TbNiBi (F-43m): calculated and measured properties

Lattice constant a. Calculations give 6.395 Å with DFT (PBEsol). In the lab it is 6.413 Å (polycrystal, powder X-ray diffraction).